Computed values

cubic Al2Mg3Si3O12 (space group Ia-3d, #230); vdW-DF3-opt2; compression modulus 165 GPa; vs experiment: bulk modulus = 172.8 GPa (295 K, Voigt-Reuss-Hill average of measured elastic constants)
Tl (space group P63/mmc); r2SCAN0; compression modulus 35 GPa; vs experiment: bulk modulus = 35.9 GPa (hcp)
spessartine garnet Al2Mn3Si3O12; r2SCAN+U, Reuss's bound at 300 K; compression modulus 171 GPa; vs experiment: bulk modulus = 178.8 GPa (spessartite, garnet, single crystal, 298 K, adiabatic, 95 mol% spessartite)
orthorhombic Mo2BC (space group Cmcm, #63); PBEsol; compression modulus 340 GPa